First-principles data

A (11$\bar{2}$0)-oriented surface of AuSn$_2$Sb (space group R$\bar{3}$m) (8.4-Å-thick slab) was studied in LDA, where its work function equals 4.48 eV. Within HSE06, a (11$\bar{2}$0)-oriented surface of ζ-Ti$_4$N$_3$ (4.5-Å-thick slab) (remark: doubtful: it includes the strain energy of another functional's geometry) is found to have a surface energy of 2.78 J/m². Within HSE06, a neutral Ga-site vacancy ($\mathrm{V_{Ga}}$) (site 1 of 5) in Ga$_5$Al$_3$P$_5$As$_3$ (space group P1) (32-atom cell, μ$_i$ = μ$_i$(pure element)) (remark: doubtful: it includes the strain energy of another functional's geometry) is found to have a formation energy of 3.44 eV. A neutral K vacancy (site 1 of 2) in RbK2SbBr6 (space group R3) (40-atom cell, from the pure elements) was studied in r2SCAN+D3(BJ), where its formation energy equals 4.51 eV. Within r2SCANh, Ga$_3$AlN$_2$P$_2$ (space group Amm2) is found to have a computed widest gap near the Fermi level of 0.418 eV and a computed gap between filled and empty levels of 0.418 eV. Within LDA, a (10$\bar{1}$0)-oriented surface of Hf$_3$AuCu$_2$Zn$_3$ (space group P$\bar{6}$2m) (6.0-Å-thick slab) (remark: doubtful: it includes the strain energy of another functional's geometry) is found to have a surface energy of 2.51 J/m². Within r2SCAN-L, Nb$_{14}$WFe (space group P4/mmm) is found to have a density of states within about 0.4 eV of the Fermi level of 1.183 states/eV per atom. HgS (space group Pnma) was studied in rev-vdW-DF2, where its bulk modulus equals 23 GPa. When HgS (cinnabar, P3121) is measured, the bulk modulus is 19.4 GPa (powder, compressibility data). Within r2SCAN+rVV10, the (100) surface of FeTi2Si2 (space group P4/mbm) (9.0 Å film) (remark: doubtful) is found to have a density of states within about 0.2 eV of the Fermi level of 0.610 states/eV per atom, a spin polarisation near the Fermi level of -9.39 % and a largest spin moment on one atom of 2.594 μB. The (100) surface of Cu2SnS3 (space group Cmc21) (5.7 Å film) was studied in HSE06, where its computed band gap equals 1.90 eV. Within r²SCAN, TaPd$_2$ (space group I4/mmm) is found to have a formation energy of -0.45 eV per atom. Within PET-MAD-S 1.6 (machine-learned potential), PdAgSn$_4$ (space group P4/mmm) is found to have a formation energy of -0.11 eV per atom.